BiSbS2I2 (space group No. 31) (+1.5% uniaxial strain along [100], other dimensions held) was studied in SevenNet-0+D3(BJ) (machine-learned potential), where its ΔE vs. the undeformed cell equals 1.074 meV/atom and its uniaxial stress (+ tensile, − compressive) equals 0.765 GPa.
Within PBE+D3, Al3AsSb2 (space group No. 156) is found to have a theoretical bandgap energy of 0.43 eV.
Within PET-MAD-S 1.6+D3(BJ) (machine-learned potential), MgBrI (space group P3m1) (-0.8% uniaxial strain along [11-20]) is found to have a wavenumber of the lowest-lying optical phonon at the Brillouin zone centre (negative if imaginary) of 80.64 cm^-1.
Within DFT (LDA), In6PAs3Sb2 (space group Pmm2) is found to have a cell length a of 4.358 angstrom, a unit-cell parameter b of 4.360 angstrom, a c of 18.34 angstrom, a calculated density of 5.662 g/cm3 and a mean nearest-neighbor separation of 2.647 angstrom.
Within DFT-PBE, Zr2Nb3C2N3 (space group No. 8) (remark: doubtful) is found to have a density of states at the Fermi level of 0.338 states/eV per atom.
W3TaSe6Te2 (space group No. 187) was studied in DFT-PBEsol, where its electronic DOS in a window of about ±0.4 eV centered on the Fermi energy equals 0.232 states/eV per atom.
Within rSCAN, ordered HfS0.5Se0.5Te (space group No. 156) (remark: doubtful: it includes the strain energy of another functional's geometry) is found to have an E_form of -1.32 eV per atom.
ordered ZnSn0.5Ge0.5O3 (space group No. 146) (-0.75% biaxial strain in the (10-10) plane) was studied in AM05, where its theoretical bandgap energy equals 1.54 eV.
Ti4AlGeC2 (space group No. 187) (+1.2% biaxial strain in the (0001) plane) was studied in DFT-PBE, where its volume per atom equals 14.0 Å^3/atom.
Within DFT-PBEsol, Si3C2Ge (space group I-4m2) (-4.5% biaxial strain in the (001) plane) is found to have a cell length a of 3.106 angstrom, a c of 15.53 angstrom, a calculated density of 4.009 g/cm3, a mean nearest-neighbor separation of 1.952 angstrom, a shortest Si nearest-neighbour distance of 1.866 angstrom and a maximum first-shell Si–neighbour separation r_max of 1.890 angstrom.
Within PET-OMAD-S (machine-learned potential), Li3Au (space group No. 225) is found to have a volume per atom of 15.0 Å^3/atom. Experimentally, it has a volume of 15.64 Å³/atom (diffraction).
Cd5ZnS6 (space group No. 146) (-3% biaxial strain in the (0001) plane, other dimensions held) was studied in PBE0@PBE, where its theoretical bandgap energy equals 3.06 eV.
ordered Ta0.5Nb0.5C (space group No. 12) (C2/m order) was studied in PET-MAD-S 1.6 (machine-learned potential), where its shear modulus (VRH average) equals 131.4 GPa, its Hill-averaged Young's modulus equals 333.4 GPa, its ω_max(Γ) of the simulation cell equals 616.6 cm^-1, its configurational energy (Cm ordering taken as zero) equals 3.014 meV/atom, its Poisson's ratio (Voigt–Reuss–Hill average) equals 0.269 and its longitudinal sound velocity vl (polycrystalline) equals 6.141 km/s.
Within DFT (r2SCAN), C3Si7 (space group No. 160) is found to have an E_form of 0.20 eV per atom.
Within rev-vdW-DF2, W3SnS6Se2 (space group No. 6) is found to have an electronic DOS in a window of about ±0.4 eV centered on the Fermi energy of 0.187 states/eV per atom.
Within GFN1-xTB (tight binding), NiAs-type AlP (space group P63/mmc) (+0.5% biaxial strain in the (0001) plane) is found to have a ΔE vs. the undeformed cell of 0.332 meV/atom and a direction-averaged in-plane stress σip (positive for tension) of 0.636 GPa.
MgCu4Sn (space group No. 216) (at 16 GPa) was studied in DFT-PBEsol (remark: doubtful), where its electronic DOS in a window of about ±0.2 eV centered on the Fermi energy equals 0.135 states/eV per atom.
ordered Ga1.5Al0.5O3 (space group No. 8) (+2% uniaxial strain along [010], other dimensions held) was studied in HSE06@PBE, where its theoretical bandgap energy equals 4.36 eV. In experiments on Ga1.5Al0.5O3 (alloy, monoclinic beta, C2/m), the band gap is 5.15 eV (film, XPS energy loss onset).
WPtSe4 (space group No. 10) was studied in rVV10, where its volume per atom equals 22.6 Å^3/atom.
Sr2GaTaO6 (space group No. 225) was studied in DFT-PBEsol, where its wavenumber of the lowest-lying optical phonon at the Brillouin zone centre (negative if imaginary) equals -110.8 cm^-1, its mean electronic dielectric constant ε∞ equals 4.539, its n∞ (orientational average) equals 2.130 and its double refraction (ne − no) equals 0.000.
Within TPSS, TiMoN (space group P3m1) is found to have an E_form of -0.86 eV per atom.
SiO2 (space group No. 15) was studied in MACE-MPA-0+D3(BJ) (machine-learned potential), where its volume per atom equals 14.1 Å^3/atom. In experiments on it, the volume is 17.22 Å³/atom (diffraction).
Fe4Pd (space group No. 139) was studied in EAM (force field), where its bulk modulus B equals 173 GPa.
A freestanding sheet of TlGaS2 (+1% biaxial strain in its plane) was studied in PET-MAD-S 1.6 (machine-learned potential), where its wavenumber of the lowest-lying optical phonon at the Brillouin zone centre (negative if imaginary) equals 46.90 cm^-1.